First-principles data

## AsNbO₄ in Cmmm, orthorhombic
HSE06 hybrid DFT results
calculated E_gap: 1.06 eV

## Ag₂CuSb in Pmm2, orthorhombic
SevenNet-l3i5 (machine-learned potential) results
bulk modulus B0: 74 GPa

## PbSnSe₂ in R3̄m, rhombohedral, +2.4% [112̄0] uniaxial strain
GGA-PBE results
average volume per atom: 29.1 Å^3/atom

## GeSiO₄ in P2₁, monoclinic
RPBE+D3 results
me*: 0.63 m0

## HfWV₂O₈ in P2, monoclinic
r2SCAN meta-GGA results
remark: doubtful: it includes the strain energy of another functional's geometry
E_f: -2.75 eV per atom

## MgZnO₂ in P3m1, trigonal, +3.6% [0001] uniaxial strain
HSE06@PBE results
calculated E_gap: 3.34 eV
experiment: Mg0.5Zn0.5O (alloy): band gap 4.5 eV (film, metastable solid solution)

## NaYAsBr in P4/mmm, tetragonal, (001) in-plane biaxial strain of -2%
GGA-PBEsol results
εzz (z normal to the (001) plane): 0.685 %

## MoAg in P-6m2
DFT-LDA results
volumetric mass density: 10.91 g/cm^3
mean nearest-neighbour (NN) spacing: 2.720 angstrom
lattice parameter a: 2.720 angstrom
lattice parameter c: 4.840 angstrom
mean bond length between the Ag site and its 12 nearest neighbours: 2.802 angstrom

## cubic CoSe₂
DFT-LDA results
magnetic moment: 0.00 μB per atom

## TaP2SbO10 in P4mm
GGA-PBEsol results
average volume per atom: 15.2 Å^3/atom

## CuGaAl in R3̄m, rhombohedral
PET-OMat-S (machine-learned potential) results
min. optical phonon freq. at Γ (imag. as negative): 60.88 cm-1

## α-GaN, (0001) in-plane biaxial strain of +1%
r2SCAN meta-GGA results
static dielectric constant: 10.1
experiment: unstrained GaN (P63mc): static permittivity 8.9 (300 K)

## FeCuIr₄Se₈ in F4̄3m, cubic
GGA-PBE results
remark: not the ground state
density of states within about 0.4 eV of the Fermi energy: 0.487 states/eV per atom
spin polarization around the Fermi energy: -15.44 %
highest spin magnetic moment among all atomic sites: 2.996 μB

## pre-perovskite PbTiO3 in I4/m, +3% biaxial strain in the (001) plane
GGA-PBEsol results
average volume per atom: 15.1 Å^3/atom
experiment: unstrained PbTiO3 (I4/m): volume 14.65 Å³/atom (293 K, diffraction)

## Au₅Ag in P2/m, monoclinic, (001) in-plane biaxial strain of +1.2%
GGA-PBEsol results
remark: doubtful
energy relative to the unstrained structure: 3.805 meV/atom

## Mo₄Se₃ in R3̄m, rhombohedral
PBE+D3(BJ) results
density of states within about 0.2 eV of the Fermi energy: 0.647 states/eV per atom